formula	symmetry	case	theory	remark	calculated Eg [eV]	experimental value
FTl	P4/nmm	at p = 2 GPa	HSE06 hybrid DFT	-	3.37	-
BiSbSr₂Zn	Pmmn	-	r2SCAN+D3(BJ)	doubtful: the gap is so narrow that the bands may be crossed or inverted	0.07	-
C₃Nb₄V₂	P3̄m1	-	HSE06 hybrid DFT	-	0.00	-
Hf₄N	Pm3̄m	-0.75% uniaxial deformation along [001]	HSE06 hybrid DFT	-	0.00	-
Ru₂Y₂Zn	Immm	under +3.6% shear between [010] and [100]	PBEsol+DMFT	-	0.00	-
As₃CdMgSbSi₂	P1	-	HSE06 hybrid DFT	-	1.47	-
Cu₂HgS₄Sn	I4̄2m	-0.75% biaxial strain parallel to (001)	r2SCANh	-	0.60	unstrained Cu2HgS4Sn (I-42m): band gap = 0.83 eV (powder, UV/Vis/NIR diffuse reflectance)
IrMgScSn	F4̄3m	-	PBEsol0	-	1.70	-
Sn2GeSi	Pmm2	at 1 GPa	HSE06 hybrid DFT	-	0.00	-
P₄Pb₃	P4̄3m	-	HSE06 hybrid DFT	-	0.46	-
CdMg₂O₄Zn	P4̄m2	under biaxial strain of +3% in the (001) plane, other dimensions fixed	HSE06 hybrid DFT	-	2.78	-
BrI₂	C2	-	DSH+SOC	-	1.94	-
GaIn₅S₈	I4̄	at p = 6 GPa	HISS	-	0.00	-
InGaSb2	Cm	-	vdW-DF3-opt2	-	0.00	Ga0.5In0.5Sb (alloy, F-43m): band gap = 0.43 eV
Bi₂O₇Si₂	C2/m	at p = 12 GPa	GW (G₀W₀@r2SCAN)	-	4.44	-
Bi₂STe₂	C2/m	-	HSE06+D3(BJ)	-	0.45	Bi2STe2 (R-3m): band gap = 0.22 eV (polycrystal, from the Seebeck coefficient against temperature)
Li3H3N2	Pm	-	N12	-	1.97	-
Ga₆SSe₅	P3m1	[11̄00] axis strained by +2.4%, remaining dimensions unchanged	MGGAC	-	1.86	-
Ag₂As₂BaCa	P3̄m1	-2% biaxial strain parallel to (112̄0)	GGA-PBEsol	-	0.00	-
C₂HfN₂Ti₃	Cmmm	-	HSE06 hybrid DFT	-	0.00	-
As₂NbP₂V	Cm	-	r2SCAN meta-GGA	-	0.00	-
Bi₃O₂S₃	I4/mmm	+3% uniaxial deformation along [100]	HSE06+D3(BJ)	-	0.39	-
AuCl₆Zr	P1̄	-2% biaxial strain parallel to (010)	r2SCAN+D3(BJ)	-	0.00	-
GaAlPSb	P-4m2	at 4.5 GPa	HSE06 hybrid DFT	-	1.05	-